{"formula": "cubic perovskite MgRbF₃", "sg": "No. 221", "case": "neutral v_F center, 35-atom supercell", "xc": "DFT (PBE)", "net spin magnetisation per cell [Bohr magnetons]": 1, "largest local magnetic moment (spin contribution) [Bohr magnetons]": 0.039}
{"formula": "C54 TiSi2", "sg": "Fddd", "case": "(001) surface, 10.7 Å film", "xc": "revPBE", "density of states N(E) averaged over approximately EF ± 0.2 eV [states/eV per atom]": 0.607}
{"formula": "GaAl5Sb2As4", "sg": "Pmm2", "xc": "r2SCAN meta-GGA", "electron effective mass m* [m0]": 0.35}
{"formula": "NiPtK₄H₄", "sg": "No. 123", "case": "neutral Kᵢ center, pure-element reservoirs, 30-atom supercell", "xc": "DFT (PBE)", "remark": "doubtful: it includes the strain energy of another functional's geometry", "formation energy [eV]": 2.18}
{"formula": "AgRbB₂F₈", "sg": "No. 38", "xc": "DFT (PBEsol)", "ΔHf [eV/atom]": -2.63}
{"formula": "WMoSe3Te", "sg": "Pmn21", "case": "sheet, 2 layers", "xc": "optB88-vdW", "remark": "doubtful", "reciprocal of the direction-averaged inverse hole effective mass [m0]": 0.602}
{"formula": "RuSrO₃", "sg": "No. 140", "xc": "DFT (PBE)", "density of states N(E) averaged over approximately EF ± 0.4 eV [states/eV per atom]": 0.524, "electron spin polarization in an energy window around EF [%]": -21.79, "largest local magnetic moment (spin contribution) [Bohr magnetons]": 0.906, "measured": "RuSrO3 (Pnma): ordered moment = 1.4 μB (for Ru, neutron powder diffraction)"}
{"formula": "2H-TaS₂", "sg": "No. 194", "case": "sheet, 3 layers thick", "xc": "optB88-vdW", "work function [eV]": 6.21, "measured": "TaS2 (P63/mmc): work function = 5.6 eV"}
{"formula": "NbSe₂", "case": "sheet", "xc": "DFT (PBE)", "work function [eV]": 5.50}
{"formula": "LiAg3Br4", "sg": "C2/m", "xc": "PET-MAD-S 1.6 (machine-learned potential)", "ΔHf [eV/atom]": -0.87}
{"formula": "Mo₄Se₅Te₃", "sg": "No. 156", "case": "Sb_Se center (site 2 of 5), 1 in every 15 substituted", "xc": "PBE+D3(BJ)", "a-axis length [Å]": 3.366, "unit cell dimension c [Å]": 26.05, "average of the 3 shortest interatomic distances from the doping site [Å]": 2.719, "volumetric strain based on volume per atom [%]": 0.138}
{"formula": "MnSe", "sg": "No. 166", "xc": "HSE03", "calculated largest eigenvalue gap in the neighborhood of the Fermi level [eV]": 2.128, "calculated gap between the highest occupied and lowest unoccupied levels [eV]": 2.128, "largest local magnetic moment (spin contribution) [Bohr magnetons]": 4.449, "measured": "MnSe (NaCl type, Fm-3m): band gap = 2.5 eV"}
{"formula": "PdPtS₄", "sg": "No. 10", "case": "sheet, 2 layers thick", "xc": "DFT (PBE)", "electron affinity [eV]": 5.07}
{"formula": "Nb₂LiNaO₆", "sg": "No. 146", "xc": "MACE-MPA-0 (machine-learned potential)", "energy relative to the composition-weighted average of LiNbO₃ and NaNbO₃ in their R3c forms [meV per atom]": 13.18}
{"formula": "Ga₅P₄Sb", "sg": "No. 44", "xc": "DFT (PBE)", "minimum optical phonon frequency ω_min at the Γ point (imaginary modes negative) [cm^-1]": 56.17}
{"formula": "tetragonal LaC2", "sg": "I4/mmm", "case": "Ce substituting for La, 1 in 8", "xc": "DFT (PBE)", "energy of substitution [eV]": 0.20}